First-principles data

Formula; Space group; System; Functional; Result; lab value
antifluorite sodium telluride; -; -; optB86b-vdW; lattice parameter a 7.278 Å; a = 7.32 Å (CaF2 type)
B2 YAu; Pm-3m; -; MS2; formation energy from the elements -0.85 eV atom⁻¹; -
Y3Ga5O12; Ia-3d; on the r2SCAN structure; G0W0@PBE; theoretical min. direct gap 5.70 eV; optical gap 5.93 eV (8 K, host exciton peak)
SrHfO3 (strontium hafnate); Pnma, No. 62; -; r²SCAN, corrected for spin-orbit coupling; theoretical min. direct gap 4.67 eV; SrHfO3 (Pnma): band gap 6.1 eV (film, spectroscopic ellipsometry)